## Cd2 S1 Se1 in P-4m2, No. 115, -1% uniaxial strain along [001]
Stillinger-Weber (force field) results
cell volume per atom: 26.1 Å3/atom

## magnesium beryllium nitride MgBe2N2 in P-3m1, No. 164
TPSS results
theoretical bandgap energy: 4.10 eV

## NaCl-type AgCl
PBEsol results
cell volume per atom: 20.2 Å3/atom
measured: volume 21.33 Å³/atom (diffraction)

## 2H-SnS2 in P-3m1, No. 164, -2% biaxial strain in the (0001) plane
GW (G₀W₀@PBEsol) results
theoretical bandgap energy: 2.07 eV
measured: unstrained SnS2 (hexagonal, P-3m1): band gap 2.22 eV (300 K)